{"compound": "monoclinic GaScAl₂B₂N₆", "space_group": "#8", "method": "DFT (PBEsol)", "hole conductivity effective mass (directional harmonic mean) [m_e]": 1.298}
{"compound": "Sc2AlInN4", "space_group": "Cm", "method": "revTPSS", "hole conductivity effective mass (directional harmonic mean) [m_e]": 0.492}
{"compound": "monoclinic Sn₂SSe₃", "space_group": "#7", "system": "two-dimensional (2D) nanosheet, 1-layer", "method": "optB88-vdW", "hole conductivity effective mass (directional harmonic mean) [m_e]": 0.409}
{"compound": "monoclinic Y₂SiGeO₇", "space_group": "#8", "method": "DFT (LDA)", "hole conductivity effective mass (directional harmonic mean) [m_e]": 2.850}
{"compound": "CsBaI3", "space_group": "Pnma", "method": "vdW-DF-C09", "remark": "doubtful: a label or description may not fit the structure that was computed", "hole conductivity effective mass (directional harmonic mean) [m_e]": 1.043}
{"compound": "rhombohedral LuGaO₃", "space_group": "#161", "method": "DFT (PBE)", "remark": "doubtful", "hole conductivity effective mass (directional harmonic mean) [m_e]": 2.741}
{"compound": "monoclinic Sb₂OTe₂", "space_group": "#12", "system": "two-dimensional (2D) nanosheet, 1-layer", "method": "PBE+D3(BJ)", "hole conductivity effective mass (directional harmonic mean) [m_e]": 0.478}
{"compound": "monoclinic Mo₂SSe₂Te", "space_group": "#11", "system": "two-dimensional (2D) nanosheet, 1-layer", "method": "r2SCAN+D3(BJ)", "hole conductivity effective mass (directional harmonic mean) [m_e]": 0.630}
{"compound": "monoclinic Y₂Sc₂AlInN₆", "space_group": "#5", "method": "optB88-vdW", "hole conductivity effective mass (directional harmonic mean) [m_e]": 0.531}
{"compound": "cubic Ag₃NbS₄", "space_group": "#215", "method": "DFT (PBE)", "hole conductivity effective mass (directional harmonic mean) [m_e]": 0.793, "G_VRH [GPa]": 12.18, "E_VRH [GPa]": 31.14, "elastic stiffness coefficient c11 [GPa]": 52.82, "elastic stiffness coefficient c12 [GPa]": 8.71, "elastic stiffness coefficient c44 [GPa]": 8.00}
{"compound": "monoclinic SnGeTeSe", "space_group": "#8", "method": "PW91", "remark": "doubtful: the gap is so narrow that the bands may be inverted", "hole conductivity effective mass (directional harmonic mean) [m_e]": 0.404}
{"compound": "Ga3Al3As2P4", "space_group": "Cm", "method": "DFT (PBEsol)", "hole conductivity effective mass (directional harmonic mean) [m_e]": 0.241, "ΔH_mix relative to GaAlAs₂ (P1) and GaAlP₂ (P1) [meV per atom]": 6.373}
{"compound": "Pb2SnGeS4", "space_group": "Pm", "method": "r2SCAN+rVV10", "hole conductivity effective mass (directional harmonic mean) [m_e]": 0.470}
{"compound": "Mg2Zn2SiGeS8", "space_group": "C2/m", "method": "mBJ", "remark": "doubtful", "hole conductivity effective mass (directional harmonic mean) [m_e]": 1.362}
{"compound": "trigonal In₉AlGa₂Se₁₂", "space_group": "#157", "method": "vdW-DF2", "hole conductivity effective mass (directional harmonic mean) [m_e]": 0.128}
{"compound": "MgCd2ZnO4", "space_group": "Amm2", "method": "DFT (PBE)", "hole conductivity effective mass (directional harmonic mean) [m_e]": 0.403, "G_VRH [GPa]": 24.78, "E_VRH [GPa]": 68.55, "ν_VRH": 0.383, "speed of sound (longitudinal, polycrystalline) [km/s]": 5.018, "vt (polycrystal) [km/s]": 2.183}
{"compound": "hexagonal BN", "space_group": "#187", "system": "two-dimensional (2D) nanosheet, 1-layer", "method": "DFT (r2SCAN)", "hole conductivity effective mass (directional harmonic mean) [m_e]": 0.653}
{"compound": "rhombohedral GeSiO₃", "space_group": "#148", "system": "two-dimensional (2D) nanosheet, 1-layer", "method": "GLLB-SC", "hole conductivity effective mass (directional harmonic mean) [m_e]": 1.899}
{"compound": "Mg6P3Br2Cl", "space_group": "R32", "method": "DFT (PBE)", "remark": "doubtful", "hole conductivity effective mass (directional harmonic mean) [m_e]": 0.534}
{"compound": "δ-GaSe", "space_group": "#186", "method": "GLLB-SC", "hole conductivity effective mass (directional harmonic mean) [m_e]": 0.325, "experimental value": "GaSe (P63mc): hole mass = 1.33 m_e (film, 2 layers, in the basal plane, room-temperature ARPES)"}
{"compound": "triclinic Li₄Si₃GeO₁₀", "space_group": "#1", "method": "DFT (LDA)", "remark": "doubtful", "hole conductivity effective mass (directional harmonic mean) [m_e]": 3.617}
{"compound": "tetradymite-type Bi₂Se₂Te", "system": "two-dimensional (2D) nanosheet, 3L", "method": "PBE+D3(BJ)", "hole conductivity effective mass (directional harmonic mean) [m_e]": 0.541}
{"compound": "AlNbO4", "space_group": "Cmc21", "method": "DFT (PBEsol)", "remark": "doubtful", "hole conductivity effective mass (directional harmonic mean) [m_e]": 1.323}
{"compound": "monoclinic PbSeO₃", "space_group": "#11", "system": "two-dimensional (2D) nanosheet, 1-layer", "method": "PBE+rVV10L", "remark": "doubtful", "hole conductivity effective mass (directional harmonic mean) [m_e]": 2.381}
{"compound": "orthorhombic InGaAlP₃", "space_group": "#44", "method": "optB88-vdW", "hole conductivity effective mass (directional harmonic mean) [m_e]": 0.224}
{"compound": "monoclinic CaCd₂C₃N₆", "space_group": "#12", "method": "DFT (r2SCAN)", "hole conductivity effective mass (directional harmonic mean) [m_e]": 1.351}
{"compound": "tetragonal Al₅As₄Sb", "space_group": "#119", "method": "DFT (PBEsol)", "remark": "doubtful", "hole conductivity effective mass (directional harmonic mean) [m_e]": 0.231}
{"compound": "orthorhombic LaYZr₂O₇", "space_group": "#74", "method": "PW91", "remark": "doubtful", "hole conductivity effective mass (directional harmonic mean) [m_e]": 0.879}
{"compound": "In2AlGaO6", "space_group": "R3", "method": "PBEsol+D3(BJ)", "remark": "doubtful", "hole conductivity effective mass (directional harmonic mean) [m_e]": 1.776}
{"compound": "Cs2AgGaCl6", "space_group": "P-3m1", "method": "DFT (LDA)", "remark": "doubtful", "hole conductivity effective mass (directional harmonic mean) [m_e]": 2.851}
{"compound": "monoclinic KSbSe₂", "space_group": "#13", "method": "DFT (PBE)", "hole conductivity effective mass (directional harmonic mean) [m_e]": 1.404}
{"compound": "monoclinic Hf₄S₄TeSe₃", "space_group": "#8", "method": "rev-vdW-DF2", "remark": "doubtful: the gap is so narrow that the bands may be inverted", "hole conductivity effective mass (directional harmonic mean) [m_e]": 0.290}